First-principles data

When ordered InSb0.125P0.875 (#216) is calculated with r2SCAN+rVV10, the ρ is 4.92 g cm⁻³, the energy relative to competing phases is 28 meV atom⁻¹ and the atomisation energy per atom is 3.35 eV per atom.
We ran r2SCAN meta-GGA on the (010) Ag3Zr2F14 surface (#12) (remark: perhaps lowered by a distortion) and found that its surface formation energy is 0.5 J/m2.
We ran r2SCAN meta-GGA on MAX-phase Ti2GaN and found that its mean atomic volume is 13 Å3/atom.
When LiAg5Au4 (#2) is calculated with r2SCAN meta-GGA, the calculated band-gap energy is 0.0 eV.
When the (120) Cs3AuPb4 surface (#59) is calculated with r2SCAN meta-GGA (remark: perhaps lowered by a distortion), the surface formation energy is 0.2 J/m2.
We ran r2SCAN meta-GGA on Pb2HfZrO6 (R3) and found that its mean atomic volume is 14 Å3/atom.
When La3Al2Ge2 (#71) is calculated with r2SCAN meta-GGA, the mean atomic volume is 26 Å3/atom.
When CrB-type CaSi is calculated with r2SCAN meta-GGA, the mean atomic volume is 24 Å3/atom. When it is measured, the volume is 24.22 Å³/atom (diffraction).
We ran derived from r2SCAN and from diffusion Monte Carlo on cohesion (with LDA's fixed nodes) on AlSiCN (#156) and found that its DMC cohesive energy density is 0.589 eV/Å³.
When V2FeB2 (#127) is calculated with r2SCAN meta-GGA, the mean atomic volume is 9 Å3/atom.
When ZrSe3 (#11) is calculated with r2SCAN+rVV10, the mean atomic volume is 24 Å3/atom. In the lab, ZrSe3 (P21/m) shows a volume of 23.74 Å³/atom (diffraction).
We ran a learned potential, harmonic, on a structure that the potential relaxed and DFT didn't on EuPdH3 (#221) (element: H) and found that its MLIP-predicted lowest ω_opt(Γ) (< 0 if imaginary) is 118 1/cm, its maximum phonon frequency at Γ from a machine-learned interatomic potential (no NAC) is 1078 1/cm, its MLIP-predicted frequency of the softest cell-doubling mode (negative for an unstable mode) is -163 1/cm, its frequency of the most unstable phonon mode with a machine-learned interatomic potential (negative, or 0 if all modes are stable) is -163 1/cm and its upper limit of the phonon spectrum predicted by an ML potential is 1101 1/cm.
We ran r2SCAN with spin-orbit coupling in second variation on CoNi4 (#139) and found that its orbital moment mL of the most magnetic atom calculated with r²SCAN is 0.080 Bohr magnetons.
We ran r2SCAN meta-GGA on double perovskite NaBa2IO6 and found that its heat of formation is -2.0 eV per atom.
When beta-TeI (#12) is calculated with DD-r2SCANH with spin-orbit coupling, the excess of the smallest direct bandgap over the fundamental bandgap at the DD-r2SCANH level is 0.22 eV.
We ran HSE06 hybrid DFT on Sc4SiN3 (#11) (no spin) and found that its heat of formation is -1.7 eV per atom.
We ran HSE06 hybrid DFT on SnVO4 (Cmmm) and found that its calculated band-gap energy is 2.8 eV.
We ran r2SCAN+rVV10 on AgMg2GaTe4 (#82) and found that its heat of formation is -0.6 eV per atom.
We ran PBEsol+DMFT at 600 K with a fixed double counting, paramagnetic on Ti6Sn2N (#164) and found that its DMFT bandgap Eg in the PM phase is 0.0 eV, its m*/m_band (DMFT) is 1.30, its Sommerfeld coefficient γ per formula unit from DMFT is 26.6 mJ/(mol K²), its largest instantaneous local magnetic moment along one axis from DMFT is 1.65 Bohr magnetons and its maximum persistent local magnetic moment along one axis in the paramagnetic state (DMFT) is 0.26 Bohr magnetons.
When MoSi2-type OsAl2 is calculated with r2SCAN meta-GGA, the mean atomic volume is 14 Å3/atom.
We ran HSE06 hybrid DFT on Nd2Sn2O7 (#227) (remark: 4f levels left out) and found that its calculated band-gap energy is 4.4 eV. Experimentally, it has a band gap of 3.5 eV (pyrochlore).
We ran PBEsol+DMFT at 600 K with a fixed double counting on Nb2Co3Si Laves phase and found that its magnetic-ion share of the DMFT DOS at the gap edge where that share is smaller (0 if gapless or if a wide band sets the gap) is 0.00 %.
When Ag2BeSnTe4 (#121) is calculated with r2SCAN+rVV10, the magnetic moment per atom is 0.0 μB per atom.
We ran r2SCAN meta-GGA on La2RhCu (P21/m) and found that its magnetic moment per atom is 0.0 μB per atom.